Simulation summary

r²SCAN+rVV10 gives ScGeO (P4/nmm) a bulk modulus of 111 GPa.
r2SCAN meta-GGA gives ZrHf2C3 (P-3m1) a bulk modulus of 240 GPa.
r²SCAN+U+rVV10 gives Ni3(AsO4)2 (Cmce) a bulk modulus of 156 GPa.
r2SCAN meta-GGA predicts that Ta5HfC5 (Cm) has a bulk modulus of 271 GPa.
r2SCAN meta-GGA predicts that Rh5Cr3 (Amm2) has a bulk modulus of 208 GPa.
r²SCAN+rVV10 predicts that Y5CS4 (I4/m) has a bulk modulus of 102 GPa.
DFT (PBEsol) gives Ta5N6 (P63/mcm) a bulk modulus of 313 GPa. Experiment gives Ta5N6 (P63/mcm) a bulk modulus of 287 GPa (powder, synchrotron XRD in a diamond anvil cell to 41 GPa).
r2SCAN meta-GGA gives Nb15SnC8 (Cm) a bulk modulus of 217 GPa.
r²SCAN+rVV10 predicts that As2Te2S (P2_1/c) has a bulk modulus of 21 GPa.
DFT (PBEsol) gives MoYC2 (Pnma) a bulk modulus of 213 GPa.
DFT (PBEsol) predicts that FeSc6As2 (P-62m) has a bulk modulus of 90 GPa.
r²SCAN+rVV10 gives MgAg2GeS4 (Pc) a bulk modulus of 62 GPa.
r2SCAN meta-GGA gives Au2Tl2P2Se6 (C2/m) a bulk modulus of 23 GPa.
r²SCAN+rVV10 predicts that RbBi4Se7 (C2/m) has a bulk modulus of 23 GPa.
r²SCAN+rVV10 gives BeCd3S4 (Pmn2_1) a bulk modulus of 70 GPa.
DFT-LDA predicts that Ti2Zr (P6/mmm) has a bulk modulus of 118 GPa.